* Mg2SiO4 (dimagnesium silicate) (space group P-3m1, #164), +2% strain along the [0001] axis, no transverse cell relaxation: rigid-ion Morse (force field) frequency of the lowest Γ-point optical mode (negative values denote imaginary frequencies) 100.1 cm-1
* Al3B4N7 (space group Cm, #8): rVV10 average volume per atom 11.2 Å³/atom
* Li2RhAl (space group F-43m), +3.6% uniaxial strain along [110]: GGA-PBEsol (remark: doubtful) strain energy per atom 6.840 meV/atom
* Cd3HgSe4 (space group Cmmm, #65): GGA-PBEsol crystallographic density Dx 7.757 g/cm³, average distance from each atom to its closest neighbor 2.707 Å, lattice parameter along the a axis 8.147 Å, b 11.19 Å, unit-cell edge length c 4.009 Å, average Hg-site bond length (2 nearest neighbors) 2.616 Å
* ceria (CeO2) (space group Fm-3m): SevenNet-0 (machine-learned potential) average volume per atom 13.6 Å³/atom [experiment: volume 13.18 Å³/atom (298 K, diffraction)]
* LuAu3Al7 (space group R-3c, #167), +1% uniaxial strain parallel to [11-20]: PET-OMat-S (machine-learned potential) strain energy per atom 0.741 meV/atom, tension-positive uniaxial stress 1.325 GPa
* SnBiSbS4, 2D sheet: r²SCAN (remark: doubtful) ionization energy 6.00 eV
* TiCoRu3Si10 (space group R3m, #160): GGA-PBE DOS near EF (about ±0.4 eV) 0.420 states/eV per atom
* SnGeSe2 (space group P4/nmm): rev-vdW-DF2 crystallographic density Dx 5.574 g/cm³, average distance from each atom to its closest neighbor 2.799 Å, lattice parameter along the a axis 5.031 Å, unit-cell edge length c 8.223 Å, average Se-site bond length (4 nearest neighbors) 2.799 Å
* cubic Laves phase lanthanum dialuminide (space group Fd-3m, #227), at 1.5 GPa: PET-OMAD-S (machine-learned potential) frequency of the lowest Γ-point optical mode (negative values denote imaginary frequencies) 86.48 cm-1
* ZrSnTe4, 2D sheet, biaxial strain ε∥ = +1.6%: GGA-PBE strain energy per atom 4.109 meV/atom, mean in-plane 2D stress (positive = tensile) 0.797 N/m
* NbN (space group Fm-3m), on the lattice of ZrN: LDA+SOC DOS near EF (about ±0.2 eV) 0.529 states/eV per atom, Fermi-surface average of vF 7.673 10⁵ m/s
* GaBN2 (space group Pmm2, #25): rev-vdW-DF2 electron effective mass 0.47 m_e
* GaAl2P3 (space group P3m1, #156), biaxial ε∥ = -1.5%, (11-20) plane: HSE06@PBE calculated smallest valence-to-conduction band gap at the same k-point 2.888 eV
* Ni2Cu5 (space group C2/m, #12), biaxial ε∥ = +1.2%, (001) plane: GGA-PBEsol average volume per atom 11.1 Å³/atom
* Hg2GeSe4 (space group I-4), +1.5% biaxial strain in the (100) plane, other dimensions held: r²SCAN strain energy per atom 2.356 meV/atom, half-trace of the in-plane stress tensor (compression negative) 0.981 GPa